Calculated properties

[r2SCAN] ScCoGe2 (space group Pbam): calculated bandgap energy = 0.00 eV
[HSE06] Cs3TbF6 (space group Fm-3m) (remark: 4f levels left out): calculated bandgap energy = 7.70 eV
[r2SCAN] Y3GeS2 (space group Immm): calculated bandgap energy = 0.00 eV
[DD-r2SCANH with spin-orbit coupling] Ag2InGaSe4 (space group I-4): calculated bandgap energy = 1.26 eV; vs measured: AgGa0.5In0.5Se2 (alloy, I-42d): band gap = 1.4 eV (optical transmission edge)